Simulation summary

BaRu2Sn [R-3m]
functional: WC
average DOS within approximately ±0.2 eV of the Fermi level: 0.982 states/eV per atom
⟨v<sub>F</sub>⟩: 2.493 10⁵ m/s
DOS spin polarization near E<sub>F</sub>: -9.30 %
highest spin magnetic moment among all atomic sites: 0.431 Bohr magnetons

LaPd<sub>2</sub>Pt<sub>2</sub>Ag [No. 44], at the lattice parameters of SrPd<sub>2</sub>Pt<sub>2</sub>Ag
functional: r²SCAN
average DOS within approximately ±0.2 eV of the Fermi level: 0.750 states/eV per atom

PdNiP [No. 189], at the lattice parameters of FeNiP
functional: PBEsol
average DOS within approximately ±0.2 eV of the Fermi level: 0.482 states/eV per atom

LaZrBi [No. 129]
functional: HSEsol
average DOS within approximately ±0.2 eV of the Fermi level: 0.721 states/eV per atom

NbFe2In [Fm-3m], +2% biaxial strain in the (110) plane, other dimensions held
functional: PBEsol
average DOS within approximately ±0.2 eV of the Fermi level: 0.359 states/eV per atom
⟨v<sub>F</sub>⟩: 1.611 10⁵ m/s
E<sub>strained</sub> − E<sub>unstrained</sub>: 16.12 meV atom⁻¹
direction-averaged in-plane stress σ<sub>ip</sub> (positive for tension): 8.815 GPa

CaAl<sub>2</sub>Cu<sub>4</sub> [No. 139]
functional: HSE06
average DOS within approximately ±0.2 eV of the Fermi level: 0.249 states/eV per atom

TiNbPt6 [P4/mmm], on the lattice of TiNbRu6
functional: r²SCAN
average DOS within approximately ±0.2 eV of the Fermi level: 0.923 states/eV per atom

NbW2Si6 [C222]
functional: WC
average DOS within approximately ±0.2 eV of the Fermi level: 0.248 states/eV per atom

MoNi [No. 51], strained +4.5% in shear between [001] and [100]
functional: MVS
average DOS within approximately ±0.2 eV of the Fermi level: 0.872 states/eV per atom
⟨v<sub>F</sub>⟩: 3.336 10⁵ m/s

LaAu<sub>2</sub>Zn<sub>2</sub> [No. 139]
functional: r²SCAN
average DOS within approximately ±0.2 eV of the Fermi level: 0.570 states/eV per atom

Ti<sub>2</sub>Ag [No. 139]
functional: AM05
average DOS within approximately ±0.2 eV of the Fermi level: 0.753 states/eV per atom
⟨v<sub>F</sub>⟩: 3.154 10⁵ m/s

bcc Ta, (111)-plane biaxial strain: -1%
functional: optB86b-vdW
average DOS within approximately ±0.2 eV of the Fermi level: 1.361 states/eV per atom
⟨v<sub>F</sub>⟩: 5.933 10⁵ m/s
direction-averaged ω<sub>p</sub>: 9.030 eV
ab-plane unscreened plasma frequency: 9.028 eV
ω<sub>p</sub> ∥ c: 9.036 eV
ρ × λ (directional average): 4.143 10⁻¹⁶ Ω m²
experimental value: unstrained Ta (Im-3m): plasma energy 6.2 eV, plasma energy 7.2 eV (295 K, Drude fit)